ordered In0.75Al0.25As (R3m, #160) by PET-OMat-S (machine-learned potential) → cell volume per atom 28.0 Å³/atom
wurtzite GaAs (P6_3mc, #186) by GGA-PBE → cell volume per atom 23.8 Å³/atom [measured: GaAs (F-43m): volume 22.59 Å³/atom (diffraction)]